DFT results

In experiments on Mo2Se3Te (alloy, P63/mmc), the optical gap is 1.42 eV (1 layer, photoluminescence peak). Within HSE06 hybrid DFT, Mo₂Se₃Te (space group P3m1) (-2% biaxial strain in the (0001) plane) is found to have a calculated direct gap Eg,dir of 1.659 eV.
Within DFT-LDA, Al₂Ga₂SbAs₃ (space group Cm) is found to have a calculated direct gap Eg,dir of 0.327 eV.